{"formula": "Ni12AlP3", "sg": "P4/mmm", "case": "under biaxial strain of +0.8% in the (100) plane", "xc": "DFT (PBEsol)", "average volume per atom [Å^3/atom]": 10.5}
{"formula": "Pd2AgSb", "sg": "P4/mmm", "xc": "MACE-MPA-0 (machine-learned potential)", "average volume per atom [Å^3/atom]": 17.6}
{"formula": "BaMgYTaO6", "sg": "F-43m", "xc": "rMS-RPBEl", "average volume per atom [Å^3/atom]": 13.0}
{"formula": "C32H22CuN8O4S4", "sg": "P1", "case": "P = 4 GPa", "observed": "C32H22CuN8O4S4 (P1) at ambient pressure: volume = 11.68 Å³/atom (293 K, diffraction)", "xc": "HSE06+D3(BJ)", "remark": "doubtful: the cell isn't fully relaxed", "average volume per atom [Å^3/atom]": 9.4}
{"formula": "Pd3TeSSe4", "sg": "P3m1", "xc": "DFT-LDA", "average volume per atom [Å^3/atom]": 18.9}
{"formula": "InBPSb", "sg": "P3m1", "xc": "HSE06 hybrid DFT", "average volume per atom [Å^3/atom]": 21.6}
{"formula": "La4SnPbO10", "sg": "P2/m", "case": "+3% [010] uniaxial strain", "xc": "HSE06 hybrid DFT", "average volume per atom [Å^3/atom]": 13.9}
{"formula": "Sn3Ge7Si2", "sg": "Cm", "case": "under biaxial strain of +1% in the (010) plane", "xc": "DFT (PBEsol)", "average volume per atom [Å^3/atom]": 25.2}
{"formula": "Hf3VCo4", "sg": "P4/mmm", "case": "under biaxial strain of -1% in the (001) plane", "xc": "r2SCAN meta-GGA", "remark": "doubtful", "average volume per atom [Å^3/atom]": 14.7}
{"formula": "W2MoCrN4", "sg": "P-6", "xc": "DFT (PBEsol)", "average volume per atom [Å^3/atom]": 9.4}
{"formula": "Rb3ErV2O8", "sg": "P-3m1", "xc": "r2SCAN meta-GGA", "remark": "not the ground state", "average volume per atom [Å^3/atom]": 17.4}
{"formula": "K2Ga2As3", "sg": "P21/c", "case": "+2.25% [100] uniaxial strain", "observed": "unstrained K2Ga2As3 (P21/c): volume = 25.95 Å³/atom (diffraction)", "xc": "HSE06 hybrid DFT", "average volume per atom [Å^3/atom]": 26.8}
{"formula": "Ta3Pd", "sg": "Cmmm", "case": "at 4 GPa", "xc": "DFT (PBEsol)", "average volume per atom [Å^3/atom]": 16.5}
{"formula": "C18H16N2O4", "sg": "P-1", "case": "P = 1.5 GPa", "observed": "C18H16N2O4 (P-1) at ambient pressure: volume = 9.92 Å³/atom (293 K, diffraction)", "xc": "r2SCAN+D3(BJ)-ATM", "average volume per atom [Å^3/atom]": 8.6}
{"formula": "Mn3Co4Sn2", "sg": "P-3m1", "xc": "HSE06 hybrid DFT", "remark": "doubtful", "average volume per atom [Å^3/atom]": 14.9}
{"formula": "Nb3W2", "sg": "C2/m", "xc": "BEEF-vdW", "average volume per atom [Å^3/atom]": 17.2}
{"formula": "TiNi2Au", "sg": "P4/mmm", "xc": "DFT (PBEsol)", "average volume per atom [Å^3/atom]": 13.1}
{"formula": "CoNi2Zn", "sg": "P4/mmm", "xc": "PET-OMat-S (machine-learned potential)", "average volume per atom [Å^3/atom]": 11.4}
{"formula": "Ni3Co4", "sg": "I4/mmm", "xc": "MEAM (force field)", "average volume per atom [Å^3/atom]": 11.1}
{"formula": "Sr3NiSb2O9", "sg": "P-3m1", "xc": "MACE-MPA-0 (machine-learned potential)", "average volume per atom [Å^3/atom]": 13.2}
{"formula": "ordered Mg0.5Cd0.5Se", "sg": "P4/mmm", "xc": "DFT-LDA", "average volume per atom [Å^3/atom]": 20.7}
{"formula": "MgHg2Zn3S6", "sg": "Pmm2", "case": "P = 2 GPa", "xc": "PET-MAD-S 1.6 (machine-learned potential)", "average volume per atom [Å^3/atom]": 21.5}
{"formula": "Co3Pt2Si5", "sg": "P4/mmm", "xc": "r2SCAN meta-GGA", "average volume per atom [Å^3/atom]": 11.9}
{"formula": "InGaAl2BSb5", "sg": "Cm", "xc": "HSE06 hybrid DFT", "average volume per atom [Å^3/atom]": 27.7}
{"formula": "NiAs-type AlP", "case": "under biaxial strain of -2.25% in the (11-20) plane", "xc": "HSE06 hybrid DFT", "average volume per atom [Å^3/atom]": 15.4}
{"formula": "TaRhAu", "sg": "I4mm", "case": "under biaxial strain of -2.4% in the (001) plane", "xc": "DFT (PBEsol)", "average volume per atom [Å^3/atom]": 15.6}
{"formula": "Pb3S2Te", "sg": "P-3m1", "xc": "r2SCAN meta-GGA", "average volume per atom [Å^3/atom]": 29.2}
{"formula": "InB3N4", "sg": "Cm", "xc": "r2SCAN+rVV10", "average volume per atom [Å^3/atom]": 10.1}
{"formula": "Sr6AsP2At3", "sg": "C2/c", "xc": "HSE06 hybrid DFT", "average volume per atom [Å^3/atom]": 36.5}
{"formula": "Ca2MgNi4Al3", "sg": "P-4m2", "xc": "MACE-MPA-0 (machine-learned potential)", "average volume per atom [Å^3/atom]": 17.6}
{"formula": "Ti2CuAl3", "sg": "P63/mmc", "xc": "DFT (PBEsol)", "average volume per atom [Å^3/atom]": 14.9}
{"formula": "RaAs2O6", "sg": "P-31m", "case": "+2.4% [1-100] uniaxial strain", "xc": "r2SCAN meta-GGA", "average volume per atom [Å^3/atom]": 14.2}